First-principles data

- In4SSe2Te3 in Cm, monoclinic, bismuth substitutional on tellurium (BiTe) (site 1 of 3), substituted fraction x = 1/9: rVV10 unit-cell parameter a 7.278 Å, b lattice parameter 4.082 Å, c-axis lattice parameter 20.01 Å, average of the 6 shortest interatomic distances from the doping site 3.215 Å, relative change in mean atomic volume -1.539 %
- hexagonal LaBr3: r²SCAN unit-cell parameter a 8.073 Å, c-axis lattice parameter 4.513 Å; vs lab value: a = 7.965, c = 4.512 Å
- Sc4ZrNi2Bi in Fmmm, orthorhombic, magnesium substitutional on bismuth (MgBi), substituted fraction x = 1/4: r²SCAN unit-cell parameter a 9.805 Å, b lattice parameter 9.807 Å, c-axis lattice parameter 13.71 Å, average of the 10 shortest interatomic distances from the doping site 3.134 Å, relative change in mean atomic volume 0.545 %
- Pd3AuP8 in R-3, rhombohedral, sulfur substitutional on phosphorus (SP) (next to 1 P and 3 Pd), 6.25% S-doped: r²SCAN unit-cell parameter a 8.247 Å, c-axis lattice parameter 10.00 Å, average of the 4 shortest interatomic distances from the doping site 2.412 Å, relative change in mean atomic volume 0.755 %
- HfNi7As2 in I4/mmm, tetragonal: r²SCAN unit-cell parameter a 3.698 Å, c-axis lattice parameter 19.03 Å
- Pd5AgSi in P4/mmm, tetragonal, nickel substitutional on palladium (NiPd) (12-fold site), substituted fraction x = 1/20: r²SCAN unit-cell parameter a 3.952 Å, c-axis lattice parameter 6.836 Å, average of the 12 shortest interatomic distances from the doping site 2.787 Å, relative change in mean atomic volume -0.912 %
- Hg3ZrS2Cl6 in P21/c, monoclinic: PBEsol unit-cell parameter a 6.736 Å, b lattice parameter 7.481 Å, c-axis lattice parameter 12.92 Å, β (conventional cell) 90.31 °; vs lab value: a = 6.622, c = 12.908 Å (diffraction, on the paper's own axes)
- CaCu2Zn3 in P6/mmm: r²SCAN unit-cell parameter a 5.244 Å, c-axis lattice parameter 4.057 Å
- Ba3Ga3Si2TaO14 in P321, trigonal, germanium substitutional on gallium (GeGa), substituted fraction x = 1/6: HSE06 unit-cell parameter a 8.484 Å, c-axis lattice parameter 5.275 Å, average of the 4 shortest interatomic distances from the doping site 1.895 Å, relative change in mean atomic volume 0.087 %
- hexagonal La2O3: HSE06 unit-cell parameter a 3.916 Å, c-axis lattice parameter 6.135 Å, ρ 6.639 g cm⁻³, mean nearest-neighbor separation 2.429 Å, shortest interatomic contact 2.355 Å; vs lab value: a = 3.93, c = 6.12 Å (hexagonal La2O3 type, X-ray diffraction), density = 6.51 g/cm³ (approximate)
- La4PtSeS2 in P2/m, P substituting for S (site 1 of 2), 1 in 8: r²SCAN unit-cell parameter a 7.426 Å, b lattice parameter 4.181 Å, c-axis lattice parameter 7.458 Å, average of the 6 shortest interatomic distances from the doping site 2.948 Å, relative change in mean atomic volume 0.474 %
- Ba2RhCu2 in R-3m, rhombohedral, nickel substitutional on copper (NiCu), substituted fraction x = 1/14: r²SCAN unit-cell parameter a 4.335 Å, c-axis lattice parameter 28.27 Å, average of the 10 shortest interatomic distances from the doping site 2.797 Å, relative change in mean atomic volume -0.460 %
- NaGaO2 in I-42d, tetragonal: r²SCAN unit-cell parameter a 5.176 Å, c-axis lattice parameter 7.687 Å
- NiCo2Ge2 in Pmma, In substituting for Ge (9-fold site), 1 in 12: r²SCAN unit-cell parameter a 4.959 Å, b lattice parameter 3.761 Å, c-axis lattice parameter 6.673 Å, average of the 9 shortest interatomic distances from the doping site 2.590 Å, relative change in mean atomic volume 1.735 %
- MgScCo4B4 in P4/mmm, tetragonal: r²SCAN unit-cell parameter a 3.456 Å, c-axis lattice parameter 8.258 Å
- UCrC2 in Pnma, orthorhombic: r²SCAN unit-cell parameter a 5.469 Å, b lattice parameter 3.125 Å, c-axis lattice parameter 10.68 Å; vs lab value: a = 5.433, b = 3.231 Å (on the paper's own axes)
- MgCu5, thin film exposing the (110) face, film thickness ~10 Å, {311}-oriented with respect to the parent cubic axes: PBEsol unit-cell parameter a 4.488 Å, b lattice parameter 5.164 Å, mean nearest-neighbor separation 2.457 Å, vertical distance between the top and bottom atoms 8.564 Å
- Sc13Ag13SO25 in R3, rhombohedral: HSE06 unit-cell parameter a 11.66 Å, c-axis lattice parameter 18.73 Å
- Cd3HgSe2Te2 in Cm, monoclinic: r²SCAN unit-cell parameter a 16.60 Å, b lattice parameter 4.495 Å, c-axis lattice parameter 7.761 Å
- HfTi3Cr3N7 in I4mm, O substituting for N (site 6 of 7), 14.3% O: r²SCAN (remark: not the ground state) unit-cell parameter a 3.037 Å, c-axis lattice parameter 29.70 Å, average of the 6 shortest interatomic distances from the doping site 2.175 Å, relative change in mean atomic volume 1.073 %
- Zr6TiBi2 in P-62m: r²SCAN unit-cell parameter a 7.838 Å, c-axis lattice parameter 3.930 Å
- CoNi4 in I4/m, tetragonal: r²SCAN unit-cell parameter a 5.494 Å, c-axis lattice parameter 3.495 Å, ρ 9.248 g cm⁻³, mean nearest-neighbor separation 2.445 Å, mean bond length at the Co site for 12-fold coordination 2.458 Å
- SrCa5Mg4 in P4/mmm, tetragonal, zirconium substitutional on calcium (ZrCa) (site 2 of 3), substituted fraction x = 1/20: r²SCAN unit-cell parameter a 3.960 Å, c-axis lattice parameter 21.79 Å, average of the 4 shortest interatomic distances from the doping site 3.107 Å, relative change in mean atomic volume -2.183 %
- HfTiMo2N2 in Pm: r²SCAN unit-cell parameter a 4.785 Å, b lattice parameter 3.003 Å, c-axis lattice parameter 5.317 Å
- YCuS2 in Pnma: r²SCAN unit-cell parameter a 13.43 Å, b lattice parameter 3.946 Å, c-axis lattice parameter 6.249 Å; vs lab value: a = 13.453, b = 3.981, c = 6.291 Å (diffraction, on the paper's own axes)
- BaCu2P2 in Cmme: r²SCAN unit-cell parameter a 6.067 Å, b lattice parameter 6.070 Å, c-axis lattice parameter 9.913 Å
- PrMn2Ge2 in I4/mmm, tetragonal: PBEsol unit-cell parameter a 3.946 Å, c-axis lattice parameter 10.60 Å, ρ 7.967 g cm⁻³, mean nearest-neighbor separation 2.530 Å, shortest interatomic contact 2.393 Å; vs lab value: a = 4.123, c = 10.92 Å
- BaMg2Sb2 in I4/mmm: r²SCAN unit-cell parameter a 4.574 Å, c-axis lattice parameter 14.82 Å
- MgCdZn4S6 in R3, rhombohedral, gallium substitutional on cadmium (GaCd), substituted fraction x = 1/4: r²SCAN unit-cell parameter a 6.741 Å, c-axis lattice parameter 19.18 Å, relative change in mean atomic volume -0.114 %
- A15 Nb3In, vanadium substitutional on indium, substituted fraction x = 1/8: r²SCAN unit-cell parameter a 5.288 Å, average of the 12 shortest interatomic distances from the doping site 2.884 Å, relative change in mean atomic volume -1.036 %
- ScFe4Si2 in P42/mnm, tetragonal: PBEsol unit-cell parameter a 6.794 Å, c-axis lattice parameter 3.705 Å; vs lab value: a = 6.947, c = 3.796 Å (ZrFe4Si2 type, X-ray diffraction)
- NbMoS2Se2 in Imm2, orthorhombic, iodine substitutional on sulfur (IS) (next to 3 Nb), 25% I-doped: r2SCAN+rVV10 unit-cell parameter a 3.365 Å, b lattice parameter 26.18 Å, c-axis lattice parameter 5.790 Å, average of the 3 shortest interatomic distances from the doping site 2.820 Å, relative change in mean atomic volume 5.167 %